First-principles data

| formula | symmetry | system | theory | remark | highest zone-center phonon frequency [cm-1] | measured |
|---|---|---|---|---|---|---|
| ZrSiC2 | P3m1 | - | r2SCAN | without LO-TO splitting | 823 | - |
| Sc2YN3 | I4/mmm | - | PBE | without LO-TO splitting | 577 | - |
| C40 chromium disilicide | - | +3% strain applied along the [0001] axis | PBEsol | without LO-TO splitting | 465 | unstrained CrSi2 (P6422): highest zone-centre phonon = 456 cm⁻¹ (single crystal, 295 K, circularly polarised Raman) |
| In5P3As2 | I-4m2 | - | PBE | without LO-TO splitting | 306 | - |
| AuCuSnBi | P3m1 | - | PBE | without LO-TO splitting | 179 | - |
| Na2MgZnAs2 | P-4m2 | biaxially strained by +2% in the (001) plane | PBEsol | without LO-TO splitting | 296 | - |
| Al2PAs | R3m | +3% strain applied along the [0001] axis | PBE | without LO-TO splitting | 396 | - |
| Sc2MgTl | Fm-3m | using the Li2MgTl cell parameters | PBE | without LO-TO splitting | 294 | - |
| cubic lanthanum(III) hydride | - | - | PBE | without LO-TO splitting | 938 | - |
| half-Heusler niobium iron antimonide | - | - | PBEsol | without LO-TO splitting | 271 | - |
| YAlO3 (yttrium monoaluminate) | I4/mcm | - | PBEsol | without LO-TO splitting | 790 | - |
| VS2 (vanadium(IV) sulfide) | P-3m1 | - | PBE+D3(BJ) | without LO-TO splitting | 448 | highest zone-centre phonon = 390 cm⁻¹ (powder, 5 K, far-infrared absorption in a CsI pellet) |